Simulation summary

NbWS3Te (P3m1)
functional: r2SCAN+rVV10
mean density of states in a window of roughly ±0.2 eV centred on E_F: 0.609 states/eV per atom

Ti3V2CN4 (R3m), +3.6% shear strain between [0001] and [1-100]
functional: DFT-PBE
mean density of states in a window of roughly ±0.2 eV centred on E_F: 0.483 states/eV per atom

LiH (Fm-3m), +3% uniaxial strain along [110]
functional: DFT (r2SCAN)
lowest Γ-point phonon frequency excluding acoustic modes (imaginary reported as negative): 536.7 cm-1

LaLuAl2O6 (R32)
functional: DFT (r2SCAN)
formation energy: -3.56 eV per atom

Cs2NaVO4 (P21/m)
functional: PBE+U
atomic volume: 20.5 Å³/atom
measured: volume 20.14 Å³/atom (diffraction)

CsCl-type AgLi
functional: PET-OMat-S (machine-learned potential)
atomic volume: 16.1 Å³/atom
measured: volume 15.90 Å³/atom (diffraction)

NiSnO2Cl2, sheet, +1.5% uniaxial strain along a shortest lattice vector
functional: revPBE
net spin moment: 0.33 μB per atom

Ta2O5 (Pmm2), +1.2% biaxial strain in the (001) plane
functional: DFT-PBEsol
largest O–ligand distance in the first coordination shell: 2.114 Å
ε_⊥ (normal to the (001) plane): -0.716 %

vacancy-ordered double perovskite Cs2PtCl6 (Fm-3m), +1.5% biaxial strain in the (001) plane
functional: WC
remark: doubtful
hole effective mass (harmonic mean over directions): 3.278 m₀

rock salt yttrium monosulfide, at 4.5 GPa
functional: PET-OMAD-S (machine-learned potential)
atomic volume: 19.5 Å³/atom
measured: YS (Fm-3m) at ambient pressure: volume 20.65 Å³/atom (diffraction)

LuNbSe4, 2D form, +1.5% uniaxial strain in its plane, at right angles to a shortest lattice vector
functional: PW91
mean density of states in a window of roughly ±0.2 eV centred on E_F: 0.153 states/eV per atom

Ge2BiSb3Te8 (R3m), -0.5% biaxial strain in the (0001) plane
functional: DFT-PBE
mean density of states in a window of roughly ±0.4 eV centred on E_F: 0.405 states/eV per atom
elastic strain energy: 0.330 meV/atom
avg. in-plane stress (+ = tension): -0.344 GPa